Simulation summary

We ran PET-OMAD-S (machine-learned potential) on Rh2Al3 [P-3m1] and found that its volume is 15 Å³/atom.
When Mg2V3O8 [C2/m] (-3% biaxial strain in the (001) plane) is calculated with r2SCAN meta-GGA, the volume is 10 Å³/atom.
We ran DFT (PBEsol) on Ca2Al3GaB4O14 [R3] and found that its volume is 13 Å³/atom.
When CrPt4RhP [P4/mmm] is calculated with DFT (PBEsol), the volume is 15 Å³/atom.
When La4PtNi2Pd [Pmm2] is calculated with DFT (PBEsol), the volume is 23 Å³/atom.
We ran r2SCAN meta-GGA on Mg6S5Se [C222] and found that its volume is 23 Å³/atom.
When Cu2CdSnS4 [Fmm2] is calculated with DFT (PBEsol), the volume is 21 Å³/atom.
We ran DFT (PBEsol) on In4Al2N3As3 [P3m1] and found that its volume is 19 Å³/atom.
We ran HSE06 hybrid DFT on Lu2SnSe [R-3m] and found that its volume is 26 Å³/atom.
When Li2AgF3 [P-3m1] is calculated with AM05, the volume is 10 Å³/atom.
We ran HSE06 hybrid DFT on Ba4Zn6AlTlSn8 [I-42m] and found that its volume is 27 Å³/atom.
When SrMoWS6 [C2/c] is calculated with r2SCAN meta-GGA, the volume is 24 Å³/atom.
Measurements on Ba2CaB6O12 (R-3) find a volume of 12.48 Å³/atom (diffraction). When Ba2CaB6O12 [R-3] is calculated with r2SCAN meta-GGA, the volume is 12 Å³/atom.
We ran PET-OMAD-S (machine-learned potential) on MgYAu2 [Amm2] and found that its volume is 21 Å³/atom.
Experimentally, C34H26 (P-1) at ambient pressure has a volume of 10.18 Å³/atom (293 K, diffraction). When C34H26 [P-1] (at 1.5 GPa) is calculated with r2SCAN+D3(BJ), the volume is 8 Å³/atom.
Experimentally, CO2 (Pa-3) has a volume of 14.82 Å³/atom (150 K, diffraction). We ran DFT (PBEsol) on carbon dioxide [P6222] and found that its volume is 8 Å³/atom.
Measurements on TaTe2 (C2/m) find a volume of 26.32 Å³/atom (diffraction). We ran HSE06+D3(BJ) on 1T-tantalum ditelluride [P-3m1] and found that its volume is 24 Å³/atom.
We ran MACE-MPA-0 (machine-learned potential) on TiNbMn4 [F-43m] and found that its volume is 13 Å³/atom.
In the lab, C6H5NO3 (P21/m) shows a volume of 9.91 Å³/atom (125 K, diffraction). We ran PET-OMAD-S+D3(BJ) (machine-learned potential) on C6H5NO3 [P21/m] and found that its volume is 10 Å³/atom.
We ran DFT (PBEsol) on TaVSi3C5 [Cm] and found that its volume is 11 Å³/atom.
In experiments on C22H17N (C2), the volume is 9.67 Å³/atom (133 K, diffraction). When C22H17N [C2] is calculated with HSE06+D3, the volume is 10 Å³/atom.
Measurements on unstrained V3Sn (Pm-3n) find a volume of 15.23 Å³/atom (diffraction). We ran HSE06 hybrid DFT on A15 V3Sn (-3.6% uniaxial strain along [111]) and found that its volume is 15 Å³/atom.
Experimentally, unstrained InN (P63mc) has a volume of 15.39 Å³/atom (diffraction). When wurtzite indium(III) nitride (+1.5% biaxial strain in the (0001) plane) is calculated with PET-OMat-S (machine-learned potential), the volume is 16 Å³/atom.
When MgTaO3 [Cmcm] is calculated with SevenNet-0 (machine-learned potential), the volume is 16 Å³/atom.